DFT results

In₃Se₂S₂ (C2/m), -1.5% biaxial strain in the (001) plane by PET-OMat-S (machine-learned potential) (remark: without LO-TO splitting) -> highest zone-center phonon frequency 217 cm⁻¹
AsF3 (Pna21), at 1.5 GPa by HSE06+D3(BJ) (remark: without LO-TO splitting) -> highest zone-center phonon frequency 724 cm⁻¹
intermetallic YbHgSn (P6₃mc), -2% biaxial strain in the (0001) plane by DFT-r2SCAN (remark: without LO-TO splitting) -> highest zone-center phonon frequency 149 cm⁻¹
scheelite-type barium tungstate (I4₁/a), +2% biaxial strain in the (001) plane by DFT-r2SCAN (remark: without LO-TO splitting) -> highest zone-center phonon frequency 931 cm⁻¹ [observed: unstrained BaWO4 (scheelite, I41/a): highest zone-centre phonon = 926 cm⁻¹ (single crystal, 300 K, Raman scattering)]
half-Heusler MgPtSb (F-43m), +1% biaxial strain in the (110) plane by PET-OMat-S (machine-learned potential) (remark: without LO-TO splitting) -> highest zone-center phonon frequency 226 cm⁻¹
Ca2HfZrSbP3 (Pm), -1% biaxial strain in the (001) plane by DFT-r2SCAN (remark: without LO-TO splitting) -> highest zone-center phonon frequency 320 cm⁻¹
chlorine (Cl) (Cmce), at 4 GPa by BLYP+D3 (remark: without LO-TO splitting) -> highest zone-center phonon frequency 430 cm⁻¹ [observed: Cl (Cmce) at ambient pressure: highest zone-centre phonon = 540 cm⁻¹ (15 K, Raman spectroscopy)]
Zn₂HgSeTe₂ (Cm) by DFT-HSE06 (remark: without LO-TO splitting) -> highest zone-center phonon frequency 202 cm⁻¹
mercury lead selenide (HgPbSe₂) (Cm), at 4 GPa by PET-OMat-S+D3(BJ) (machine-learned potential) (remark: without LO-TO splitting) -> highest zone-center phonon frequency 228 cm⁻¹
Cs2LiAuF6 (I4/mmm), +6.75% shear strain between [110] and [001] by DFT-r2SCAN (remark: without LO-TO splitting) -> highest zone-center phonon frequency 598 cm⁻¹
cadmium mercury telluride (Cd₃HgTe₄) (R3m) by DFT-PBEsol (remark: without LO-TO splitting) -> highest zone-center phonon frequency 155 cm⁻¹
Li₂HgSnSeTe₃ (Cm) by MACE-MPA-0 (machine-learned potential) (remark: without LO-TO splitting) -> highest zone-center phonon frequency 325 cm⁻¹